Simulation summary

Calculations on AcSi2 (No. 141) with r2SCAN+rVV10 yield a cell volume per atom of 23.7 Å3/atom.

Calculations on MgNiGeO4 (Imma) with r2SCAN+U yield a maximum on-site magnetic moment of 1.69 Bohr magnetons, a magnetisation μ0M of 0.00 T and an E(lowest non-FM order) − E(FM) of -8 meV per magnetic atom.

Calculations on LuPaO4 (R-3m) with DFT (r2SCAN) yield a cell volume per atom of 12.7 Å3/atom.

With DFT (r2SCAN), we obtain for PtInPb (F-43m) a computed energy band gap of 0.00 eV.

With DFT (r2SCAN), we obtain for LuTe2 (No. 12) a formation energy of -1.25 eV per atom.

Calculations on TiSi6(BH4)4F24 (No. 5) with r2SCAN+rVV10 yield a formation energy of -2.05 eV per atom.

Calculations on hcp Mg (P63/mmc) with r2SCAN+rVV10 yield a cell volume per atom of 22.3 Å3/atom. Experimentally, it has a volume of 23.79 Å³/atom (diffraction).

Calculations on Ac3CuSiSe7 (No. 173) with r2SCAN+rVV10 yield a cell volume per atom of 27.2 Å3/atom.

With r2SCAN+rVV10, we obtain for the (131) face of In5Te6 (No. 12) an E_vac − EF of 4.69 eV.

With r2SCAN+rVV10, we obtain for KLa7Pt2Rh2Te6 (No. 164) a surface energy γ of the lowest-energy face in its most stable termination of 0.54 J/m².

Calculations on FeGe (No. 123) with DFT (r2SCAN) yield a maximum on-site magnetic moment of 1.93 Bohr magnetons, a magnetisation μ0M of 0.00 T and a spin polarization ratio at the Fermi energy (absolute value) of 0.00 %. In experiments on FeGe (B20, P213), the saturation moment per atom is 0.5 μB (bulk, field-saturated helimagnet). In experiments on FeGe (B35-type hexagonal kagome (CoSn type), P6/mmm), the ordered moment is 1.5 μB (single crystal, for Fe, neutron scattering).

Calculations on SrBi2O4 (No. 12) with r2SCAN+U yield a bulk modulus B0 of 21 GPa.

With DFT (r2SCAN), we obtain for Cu5AuGa2Al4O12 (No. 10) a cell volume per atom of 10.4 Å3/atom.

Calculations on YCuO3 (No. 194) with r2SCAN+U yield a formation energy of -2.24 eV per atom.

With RPBE, we obtain for the (001) surface of Ni5Pt3 (P2/m) (slab: large) a RPBE ΔE_ads(*H) of -0.35 eV, a RPBE ΔE_ads(*O) of 0.92 eV and a hydrogen adsorption energy minus oxygen adsorption energy calculated with the RPBE functional of -1.27 eV.

Calculations on MnIr3 (No. 194) with DFT (r2SCAN) yield a √⟨v_F²⟩ of 2.32 10⁵ m/s, an intraband plasma frequency for a-axis polarisation of 2.74 eV, a plasma frequency ωp along b of 2.74 eV and an ωp,c of 3.74 eV.